{"compound": "BiSbS3", "space_group": "Pnma", "method": "an optimally tuned hybrid with spin-orbit coupling", "calculated band-gap energy [eV]": 1.37}
{"compound": "Ba5Ge2N6", "space_group": "C2/c", "method": "HSE06", "calculated band-gap energy [eV]": 2.30}
{"compound": "rhombohedral Bi2Se3", "space_group": "R-3m", "method": "HSE06", "calculated band-gap energy [eV]": 1.03, "experimental value": "optical gap = 0.29 eV (295 K, onset of interband absorption in infrared transmittance)"}
{"compound": "Co2Sr3O7", "space_group": "Ccce", "method": "HSE06", "calculated band-gap energy [eV]": 0.00}
{"compound": "InGeO3", "space_group": "P-31m", "method": "G0W0 with spin-orbit coupling", "calculated band-gap energy [eV]": 3.51}
{"compound": "Zr4PdSi", "space_group": "P4/mcc", "method": "r²SCAN", "calculated band-gap energy [eV]": 0.00}
{"compound": "AgLaBaSe3", "space_group": "Cmcm", "method": "r²SCAN+rVV10", "calculated band-gap energy [eV]": 1.86}
{"compound": "Be2ZnSe3", "space_group": "Cc", "method": "HSE06", "calculated band-gap energy [eV]": 3.51}